| crystal | symmetry | system | measured | functional | remark | highest Γ-point phonon frequency [cm-1] |
|---|---|---|---|---|---|---|
| Zr₂LaKO₆ | Amm2 | - | - | SevenNet-l3i5+D3(BJ) (machine-learned potential) | without LO-TO splitting | 744 |
| Cs₂Ge₂Cl₃I₃ | P4̄m2 | - | - | MACE-MPA-0 (machine-learned potential) | without LO-TO splitting | 197 |
| WHfS₈ | P422 | - | - | DFT-PBE | without LO-TO splitting | 374 |
| TiSnPb₂O₆ | Pmm2 | - | - | MACE-MPA-0 (machine-learned potential) | without LO-TO splitting | 763 |
| AlMn₂Nb | Fm3̄m | - | - | SevenNet-l3i5 (machine-learned potential) | without LO-TO splitting | 340 |
| GaLiO₂ | Cmmm | - | - | SevenNet-l3i5 (machine-learned potential) | without LO-TO splitting | 627 |
| CuAu-ordered Ga₀.₅Al₀.₅As | P4̄m2 | -1% [001] uniaxial strain | - | GFN1-xTB (tight binding) | without LO-TO splitting | 328 |
| rock-salt AlAs | Fm-3m | - | AlAs (zinc blende, F-43m): highest zone-centre phonon = 363 cm⁻¹ (Raman) | DFT-r2SCAN | without LO-TO splitting | 175 |
| LaYTa2O8 | C2 | - | - | SevenNet-0 (machine-learned potential) | without LO-TO splitting | 776 |
| ordered Mg₀.₈Zn₀.₂Se | I4/m | - | - | DFT-PBE | without LO-TO splitting | 223 |
| Ti₂ZrCa₃O₉ | P4/mmm | - | - | DFT-PBEsol | without LO-TO splitting | 835 |
| AlCuCo | P3m1 | - | - | PET-OMat-S (machine-learned potential) | without LO-TO splitting | 317 |
| tetragonal PbO | - | biaxial ε∥ = -1%, (001) plane | - | PBE+D3(BJ) | without LO-TO splitting | 411 |
| trigonal In₂S₃ | P3̄m1 | biaxial ε∥ = +2%, (0001) plane | unstrained In2S3 (tetragonal defect spinel, I41/amd): highest zone-centre phonon = 367 cm⁻¹ (Raman scattering) | PBE+D3(BJ) | without LO-TO splitting | 278 |
| Ba2TaSnO6 | P4/mmm | - | - | MACE-MPA-0 (machine-learned potential) | without LO-TO splitting | 554 |
| hexagonal La₂O₃ | P3̄m1 | - | highest zone-centre phonon = 408 cm⁻¹ (single crystal, Raman spectroscopy) | DFT-PBE | without LO-TO splitting | 427 |
| GaCr₃O | Pm3̄m | - | - | vdW-DF-cx | without LO-TO splitting | 500 |
| Ga₂CuInO₄ | P6̄m2 | - | - | DFT-r2SCAN | without LO-TO splitting | 730 |
| PdK₂Cl₄ | P4/mmm | - | highest zone-centre phonon = 336 cm⁻¹ (vibrational spectroscopy) | DFT (LDA) | without LO-TO splitting | 346 |
| NaLiCl2 | P4/mmm | - | - | WC | without LO-TO splitting | 245 |
| WZrO₅ | Pmm2 | - | - | PET-OMat-S (machine-learned potential) | without LO-TO splitting | 873 |
| PdCoHfSi₂ | I4̄m2 | - | - | MACE-MPA-0 (machine-learned potential) | without LO-TO splitting | 492 |
| In3Ga2AlSb6 | P3m1 | - | - | PET-MAD-S 1.6 (machine-learned potential) | without LO-TO splitting | 316 |
| IrPdSi2 | Pmm2 | - | - | PET-OMat-S (machine-learned potential) | without LO-TO splitting | 386 |
| ZnGaCu | Pmmm | - | - | PET-OMAD-S (machine-learned potential) | without LO-TO splitting | 262 |
| ordered InP₀.₅As₀.₅ | P4̄m2 | - | - | r²SCAN+D4 | without LO-TO splitting | 302 |
| C15 Au₂Na | - | biaxial ε∥ = -0.5%, (001) plane | - | DFT-PBE | without LO-TO splitting | 192 |
| wurtzite ZnO | P63mc | -0.8% uniaxial strain along [1-100] | ZnO (P63mc): highest zone-centre phonon = 552 cm⁻¹ (the silent B1 mode, at 10 K, by inelastic neutron scattering, on a single crystal) | Tersoff (force field) | without LO-TO splitting | 677 |
| W₂CO | Cc | - | - | DFT-PBE | without LO-TO splitting | 742 |
| marcasite-type RuP₂ | Pnnm | - | - | MACE-MPA-0 (machine-learned potential) | without LO-TO splitting | 419 |
| Cd2YNbO6 | Fm-3m | - | - | DFT (LDA) | without LO-TO splitting | 914 |
| SnZnO2 | P4mm | - | - | optB88-vdW | without LO-TO splitting | 513 |